Q: What does DFT-LDA give for GeS [P63/mmc] (remark: doubtful: it includes the strain energy of another functional's geometry)?
A: The total-energy difference E − E_Cmcm is 92.16 meV/atom.

Task: estimate the DFT (PBEsol) result for InBAsSb [Pm].
Answer: computed E_gap 0.00 eV

Q: What does BLYP give for TiCr2 [P63/mmc] (on the lattice of HfCr2)?
A: The density of states N(E) averaged over approximately EF ± 0.4 eV is 0.936 states/eV per atom.

Task: estimate the DFT-LDA result for TiReS2Se2 [Pm] (+2% biaxial strain in the (001) plane).
Answer: density of states N(E) averaged over approximately EF ± 0.4 eV 0.529 states/eV per atom

Q: What does DFT (PBEsol) give for Ta2Si2CGe3 [Cmm2] (at 8 GPa)?
A: The computed E_gap is 0.00 eV.

Task: estimate the optB88-vdW result for ZrRu3B2 [P6/mmm].
Answer: computed E_gap 0.00 eV

Q: What does PET-OMat-S+D3(BJ) (machine-learned potential) give for BeZnSe2 [P3m1] (+4.5% shear strain between [0001] and [11-20]) (remark: without LO-TO splitting)?
A: The highest phonon wavenumber at q = 0 (without LO–TO splitting) is 515 cm^-1.

Task: estimate the DFT-LDA result for TaNbCo6 [Fm-3m].
Answer: volume 11.3 Å3/atom

Task: estimate the optB88-vdW result for ZrTi2N3 [Immm] (-3% uniaxial strain along [010], other dimensions held).
Answer: density of states N(E) averaged over approximately EF ± 0.2 eV 0.409 states/eV per atom, total energy per atom referenced to zero strain 17.77 meV/atom and uniaxial normal stress (compression negative) -18.84 GPa

Q: What does DFT (PBEsol) give for Si2CGe [P3m1] (at 4 GPa)?
A: The density of states N(E) averaged over approximately EF ± 0.4 eV is 0.283 states/eV per atom.

Q: What does PBE0@PBE give for La2YAl3O9 [P-3m1] (+1.6% uniaxial strain along [11-20], other dimensions held)?
A: The computed smallest direct gap is 5.883 eV.

Task: estimate the DFT (PBE) result for A15 Nb3Rh (+3% uniaxial strain along [110]).
Answer: volume 17.3 Å3/atom
In experiments on unstrained Nb3Rh (Pm-3n), the volume is 16.73 Å³/atom (diffraction).

Q: What does PET-OMat-S+D3(BJ) (machine-learned potential) give for KScSn2O6 [Amm2]?
A: The volume is 13.5 Å3/atom.

Q: What does WC give for LuInGa2O6 [Cm]?
A: The computed smallest direct gap is 1.621 eV.

Task: estimate the DFT (PBEsol) result for KLuS2 [R-3m] (at 0.5 GPa).
Answer: lowest zone-center optical phonon frequency (negative if imaginary) 104.5 cm^-1

Task: estimate the DFT (PBE) result for MoN [P63/mmc] (-4.5% uniaxial strain along [0001], other dimensions held).
Answer: density of states N(E) averaged over approximately EF ± 0.2 eV 0.382 states/eV per atom and uniaxial normal stress (compression negative) -38.37 GPa

Q: What does DFT-LDA give for TiMoN2 [P-3m1]?
A: The lowest zone-center optical phonon frequency (negative if imaginary) is 240.9 cm^-1.

Task: estimate the PET-MAD-S 1.6 (machine-learned potential) result for ZrMoS5 [I4mm].
Answer: volume 35.1 Å3/atom

Q: What does DFT (PBE) give for SnGeSi6 [Cm] (+1.6% biaxial strain in the (010) plane)?
A: The volume is 23.1 Å3/atom.

Task: estimate the DFT (PBE) result for 2H-Si (+1% biaxial strain in the (10-10) plane).
Answer: lowest zone-center optical phonon frequency (negative if imaginary) 106.0 cm^-1

Task: estimate the rev-vdW-DF2 result for α-GeSe [Pnma] (-1.6% biaxial strain in the (100) plane).
Answer: total energy per atom referenced to zero strain 4.115 meV/atom and mean in-plane stress σ∥ (positive = tensile) -1.743 GPa

Task: estimate the PW91 result for IrSi [Pmmn] (at 8 GPa).
Answer: density of states N(E) averaged over approximately EF ± 0.2 eV 0.445 states/eV per atom and avg. Fermi velocity vF 5.169 10⁵ m/s

Task: estimate the PET-MAD-S 1.6 (machine-learned potential) result for GaAl2H9 [P-3m1].
Answer: formation energy from the elements 0.09 eV/atom

Task: estimate the r2SCAN+rVV10 result for Sn3SSeTe [P3m1].
Answer: lowest zone-center optical phonon frequency (negative if imaginary) 33.07 cm^-1

Q: What does PBEsol+D3(BJ) give for 2H-CuAlO2 [P63/mmc]?
A: The static k value is 9.6.
As measured, CuAlO2 (R-3m) has a static permittivity of 5.5 (single crystal, along c, polarized infrared reflectance).

Task: estimate the PET-OMat-S (machine-learned potential) result for ZnSiPSb [Pmm2].
Answer: formation energy from the elements -0.05 eV/atom

Q: What does DFT (PBE) give for BaCaTi2O6 [P4/mmm] (-1% uniaxial strain along [001])?
A: The electron effective mass m* is 0.59 m_0.

Q: What does DFT (PBEsol) give for TiSi [Cmmm]?
A: The volume is 14.1 Å3/atom.

Task: estimate the SevenNet-l3i5 (machine-learned potential) result for BaSrZr2O6 [Fm-3m].
Answer: lowest zone-center optical phonon frequency (negative if imaginary) -136.4 cm^-1

Task: estimate the PET-OMat-S (machine-learned potential) result for Co4GeSi3 [R3] (+2.25% shear strain between [0001] and [11-20]).
Answer: total energy per atom referenced to zero strain 1.842 meV/atom and shear stress 2.295 GPa

Q: What does DFT (PBEsol) give for iridarsenite (IrAs2)?
A: The computed smallest direct gap is 1.006 eV.

Task: estimate the revPBE result for BaSnF6 [R-3] (remark: doubtful: it relaxed to a cell whose proportions differ from the given one's by over 8%).
Answer: electron effective mass m* 0.90 m_0